Simulation summary

Compound & Space group & System & Theory & Remark & Average volume per atom [Å3/atom] & lab value \\
\hline
tetragonal Ge1 Pd2 Si1 & P4/mmm & - & PBE & - & 15.4 & - \\
tetragonal Ba2 O6 Ti1 Zr1 & P4/mmm & at p = 4 GPa & rev-vdW-DF2 & - & 13.8 & - \\
rhombohedral Mg1 S1 Se1 Sn1 & R3m & - & PET-MAD-S 1.6 (machine-learned potential) & - & 22.6 & - \\
orthorhombic Ca1 Fe2 Ga3 & Cmcm & - & PBE & - & 17.1 & - \\
orthorhombic C3 Co7 Hg5 & Pmma & - & PBE & - & 13.2 & - \\
CdCl2-type NiCl₂ & - & under biaxial strain of +2% in the (0001) plane & r2SCAN+rVV10 & - & 20.0 & unstrained NiCl2 (R-3m): volume = 20.31 Å³/atom (diffraction) \\
NaPt3C & P6/mmm & - & SevenNet-0 (machine-learned potential) & - & 15.0 & - \\
monoclinic Hf1 N4 Si2 & P2₁/m & - & GFN1-xTB (tight binding) & - & 12.8 & - \\
NiCr2O4 & Imma & - & PET-OMat-S (machine-learned potential) & doubtful & 10.9 & NiCr2O4 (I41/amd): volume = 10.22 Å³/atom (200 K, diffraction) \\
cubic Cl6 Nb1 Ti1 & Fm3̄m & at p = 1 GPa & MACE-MPA-0 (machine-learned potential) & - & 28.6 & - \\
tetragonal O3 Sb2 & P4̄2₁c & - & PBE & - & 17.4 & O3 Sb2 (Fd-3m): volume = 17.34 Å³/atom (diffraction) \\
hexagonal Co6 Li1 P4 & P6̄m2 & under biaxial strain of +3% in the (101̄0) plane & PET-OMAD-S (machine-learned potential) & - & 11.2 & - \\